Simulation summary

MACE-MPA-0 (machine-learned potential) gives Zr3Ti2Si3 in P6_3/mcm a volume per atom of 17.5 Å³/atom. MACE-MPA-0 (machine-learned potential) predicts that La2ScYO6 in P2_1/c has a volume per atom of 14.5 Å³/atom. r2SCAN gives Al3Ge2 in P4/mbm a volume per atom of 17.4 Å³/atom. PBEsol gives MnTi2SnO6 in R3 (+2% biaxial strain in the (0001) plane) a volume per atom of 11.6 Å³/atom. LDA predicts that B2NP in P3m1 (+1% biaxial strain in the (11-20) plane) has a volume per atom of 8.7 Å³/atom. BLYP predicts that La3YO6 in Pm has a volume per atom of 16.8 Å³/atom. WC predicts that Pb3HfNb2O9 in Cmmm has a volume per atom of 13.5 Å³/atom. PET-OMAD-S (machine-learned potential) gives LaB2C2 in P4/mbm (uniaxially strained by +1.5% along [110]) a volume per atom of 11.5 Å³/atom. Experiment gives unstrained LaB2C2 (P4/mbm) a volume of 11.55 Å³/atom (diffraction). PET-MAD-S 1.6 (machine-learned potential) predicts that HfTiO4 (hafnium titanate) in I-4m2 has a volume per atom of 12.7 Å³/atom. PET-OMat-S (machine-learned potential) gives Co2GeSi in P4/mmm a volume per atom of 11.7 Å³/atom. PBE+D3(BJ) gives VSeTe in P-6m2 (P-6m2 configuration, 5% heteroatomic pairs) a volume per atom of 21.6 Å³/atom. PET-OMat-S (machine-learned potential) gives Fe3PtPdNi in Pmm2 a volume per atom of 13.0 Å³/atom. RPBE predicts that MgZnF4 in Cmmm has a volume per atom of 12.5 Å³/atom. PET-OMAD-S (machine-learned potential) gives alpha-beryllium sulphate a volume per atom of 11.9 Å³/atom. In experiments on it, the volume is 11.59 Å³/atom (diffraction). GFN1-xTB (tight binding) gives Ga6AlP2As5 in R3m (uniaxially strained by +2% along [0001]) a volume per atom of 23.5 Å³/atom. PET-MAD-S 1.6 (machine-learned potential) gives HfZrC2 in R-3m (biaxially strained by -2% in the (0001) plane) a volume per atom of 12.5 Å³/atom. PBEsol gives Ta3NbC4 in Fmmm a volume per atom of 11.0 Å³/atom. PBEsol predicts that In2Ga3P5 in R3m (pressure: 2 GPa) has a volume per atom of 21.6 Å³/atom. PBEsol predicts that Zn2SSe in P3m1 (biaxially strained by -1% in the (0001) plane) has a volume per atom of 20.4 Å³/atom. EAM (force field) predicts that NiAl3 in R-3m (-1.5% biaxial strain in the (0001) plane) has a volume per atom of 13.9 Å³/atom. PBEsol gives Al2PSb in R3m (biaxially strained by -2% in the (0001) plane) a volume per atom of 23.9 Å³/atom. r2SCAN gives antifluorite potassium selenide (biaxially strained by +3% in the (001) plane) a volume per atom of 39.3 Å³/atom. Measurements on unstrained K2Se (Fm-3m) find a volume of 37.69 Å³/atom (diffraction). RPBE predicts that delta-hafnium mononitride has a volume per atom of 12.0 Å³/atom. Experiment gives it a volume of 11.53 Å³/atom (diffraction). LDA gives Ga2AlSb3 in I-4m2 a volume per atom of 28.4 Å³/atom.